ceria (CeO2), ε = +2% along [110], all other strain components zero by PBE+D3(BJ) (remark: without LO-TO splitting) => top zone-centre optical mode 411 1/cm; vs experiment: unstrained CeO2 (cubic fluorite, Fm-3m): highest zone-centre phonon 464 cm⁻¹ (ceramic, 300 K, Raman scattering)
Ga6N3P2As (P3m1), biaxial ε∥ = -2.4%, (0001) plane by LDA => theoretical band-gap energy 0.00 eV